DFT results

niobium arsenide (I4$_{1}$md, tetragonal) was studied in MACE-MPA-0 (machine-learned potential), where its volume equals 17.5 Å³/atom. In experiments on it, the volume is 17.39 Å³/atom (diffraction).
Within PBE, Cu$_{2}$Ag$_{5}$In$_{3}$ (Pm, monoclinic) is found to have a volume of 19.2 Å³/atom.
normal spinel manganese gallate was studied in MACE-MPA-0+D3(BJ) (machine-learned potential), where its volume equals 11.1 Å³/atom.
Cu3Au-type Pt$_{3}$In was studied in PBEsol, where its volume equals 15.9 Å³/atom. Experiment gives it a volume of 15.86 Å³/atom (diffraction).
ordered Hf$_{0.5}$Ti$_{0.5}$Te$_{2}$ (P-4m2, tetragonal) was studied in MACE-MPA-0 (machine-learned potential), where its volume equals 29.0 Å³/atom.
Within PET-OMat-S+D3(BJ) (machine-learned potential), WMoS$_{3}$Se (P3m1, trigonal) (uniaxial strain ∥ [0001]: -2.4%) is found to have a volume of 17.7 Å³/atom.
Within PET-MAD-S 1.6 (machine-learned potential), Pt$_{2}$AgZn (Pmmm, orthorhombic) (biaxially strained by +1% in the (100) plane) is found to have a volume of 15.5 Å³/atom.
Within PBEsol, tetragonal RuScLa2O6 (P4/mmm) is found to have a volume of 12.5 Å³/atom.
ordered MoS$_{1.25}$Se$_{0.75}$ (Pm, monoclinic) (biaxially strained by -1.6% in the (001) plane) was studied in PBE+D3(BJ), where its volume equals 17.8 Å³/atom.
lead hafnate (R3m, rhombohedral) (biaxially strained by +1% in the (0001) plane) was studied in PET-OMat-S (machine-learned potential), where its volume equals 14.8 Å³/atom. Experiment gives unstrained PbHfO3 (Pbam) a volume of 14.12 Å³/atom (diffraction).
Within PET-OMat-S (machine-learned potential), SnSi$_{4}$CGe$_{4}$ (R3m, rhombohedral) (at 3 GPa) is found to have a volume of 20.0 Å³/atom.
AgFeC2O6 (R-3) (-3% uniaxial strain along [0001]) was studied in PBE (remark: not the ground state), where its volume equals 11.1 Å³/atom.